Simulation summary

Experiment gives CdHg (β) a formation enthalpy of -8.7 kJ/mol (298 K, from liquid Hg). At the PET-OMat-S (machine-learned potential) level, ordered Cd0.5Hg0.5 [No. 187] shows a ΔH_f of 0.02 eV per atom. When CaSnO3 (R-3) is measured, the band gap is 4.4 eV (powder, optical absorption). At the GGA-PBE level, CaSnO3 [No. 148] shows a calculated E_g of 3.16 eV. According to PW91, Mo5B6 [No. 65] (biaxial ε_∥ = +3%, (001) plane) (remark: doubtful: the average over energy may be far from the value at the Fermi level itself, and can even change the other way) has a density of states within about 0.4 eV of the Fermi energy of 0.421 states/eV per atom. At the HSE level, a nanosheet of CdSc2Se4 shows an IP of 5.82 eV.